* GaSe, 2D sheet: DFT-PBEsol E_vac − E_CBM 3.74 eV
* NbFeP [F-43m]: r2SCAN+rVV10 mean atomic volume 14.0 Å³/atom
* ordered Ga0.75Al0.25N [P3m1], strained +3.6% in shear between [0001] and [1-100]: DFT-PBEsol mean distance to the closest neighbouring atom 1.922 Å, minimum first-shell distance around Al 1.896 Å, maximum distance from Al to its first-shell neighbors 1.927 Å
* TiO2-II [Pbcn], biaxially strained by -2.4% in the (010) plane: GFN1-xTB (tight binding) calculated E_g 2.10 eV; vs measured: TiO2 (Pbcn): optical gap = 3.18 eV (nanostructure, roughly, taken as an indirect gap, at an unstated temperature, by EELS and diffuse reflectance, on a nanocrystalline powder)
* TiGeO4 [Cmmm], biaxially strained by +0.8% in the (001) plane: DFT-PBE (remark: without LO-TO splitting) highest Γ-point phonon frequency 758 cm⁻¹
* ordered Sc0.5In0.5N [P-6m2], under uniaxial strain of +1.2% in the [0001] direction: DFT-PBEsol average transverse strain -0.315 %
* ScAlAs2 [P4/mmm]: DFT (r2SCAN) mean Fermi speed 6.426 10⁵ m/s
* Pt3PdGeSi3 [Pm], biaxially strained by +0.8% in the (001) plane: RPBE N(E) within ~0.2 eV of E_F 0.256 states/eV per atom
* BaB6 [Pm-3m], biaxially strained by -3.6% in the (110) plane: DFT (r2SCAN) (remark: without LO-TO splitting) highest Γ-point phonon frequency 1229 cm⁻¹
* CaMg4Sc [R3m]: SevenNet-l3i5 (machine-learned potential) mean atomic volume 26.0 Å³/atom
* MgNiO2 [R-3m]: DFT (LDA) mean atomic volume 8.8 Å³/atom
* CrB-type YSi: DFT-PBEsol volumetric mass density 4.612 g/cc, mean distance to the closest neighbouring atom 2.703 Å, cell parameter a 4.235 Å, b lattice parameter 10.46 Å, c-axis lattice parameter 3.804 Å, mean Y-site bond distance (CN = 15) 3.339 Å; vs measured: density = 4.5 g/cm³ (Bf), a = 4.25, c = 3.83 Å (on the paper's own axes)
* NiAgCu2 [I-4m2], under uniaxial strain of -2.4% in the [110] direction: DFT (LDA) mean atomic volume 11.9 Å³/atom
* Mo2N [I41/amd], biaxially strained by +1.5% in the (001) plane: DFT-PBEsol cell parameter a 4.279 Å, c-axis lattice parameter 7.827 Å, volumetric mass density 9.544 g/cc, mean distance to the closest neighbouring atom 2.061 Å, minimum first-shell distance around N 2.061 Å, maximum distance from N to its first-shell neighbors 2.142 Å; vs measured: unstrained Mo2N (I41/amd): a = 4.2, c = 8 Å (diffraction); unstrained Mo2N (β, tetragonal, I41/amd): density = 9.3 g/cm³
* ordered Si0.5Ge0.25Sn0.25 [P3m1], biaxially strained by -3% in the (0001) plane: DFT (r2SCAN) (remark: doubtful: so small a gap may close between the k-points) calculated E_g 0.05 eV
* Al4N3As [P3m1]: vdW-DF-cx (remark: doubtful: the cells may differ in a second way, such as a distortion that only some of them made, so their differences needn't come from the stated change) N(E) within ~0.4 eV of E_F 0.151 states/eV per atom
* 6H-BaTiO3, under uniaxial strain of -1% in the [1-100] direction: HSE06+D3(BJ)-ATM calculated minimum direct band gap 3.289 eV; vs measured: unstrained BaTiO3 (tetragonal, P4mm): smallest direct gap = 3.05 eV (single crystal, 298 K, from k^2 extrapolation, optical absorption edge)
* MoReS4 [P-6m2]: DFT (r2SCAN) (remark: doubtful: it includes the strain energy of another functional's geometry) enthalpy of formation -0.67 eV atom⁻¹
* GeGa2S4 [I-4m2]: PET-OMat-S (machine-learned potential) minimum optical phonon frequency ω_min at the Γ point (imaginary modes negative) -169.8 cm⁻¹
* AlIn3N4 [P-43m]: HSEsol calculated E_g 1.38 eV
* ordered Mg0.5Zn0.5O [P3m1], biaxially strained by +0.5% in the (0001) plane: DFT-PBEsol mean atomic volume 11.9 Å³/atom
* zinc-blende GaSb [F-43m], at 3 GPa: DFT (LDA) directionally averaged hole effective mass (harmonic mean) 0.060 m_0; vs measured: GaSb (F-43m) at ambient pressure: hole mass = 0.06 m_e (smallest effective mass)
* Ru2Cu5Al5 [R3], +1% biaxial strain in the (0001) plane: DFT-PBE N(E) within ~0.4 eV of E_F 0.446 states/eV per atom, E_strained − E_unstrained 1.841 meV atom⁻¹, average in-plane stress (tensile positive) 2.212 GPa
* ordered GaP0.2As0.8 [R3m]: DFT-PBEsol enthalpy of formation -0.33 eV atom⁻¹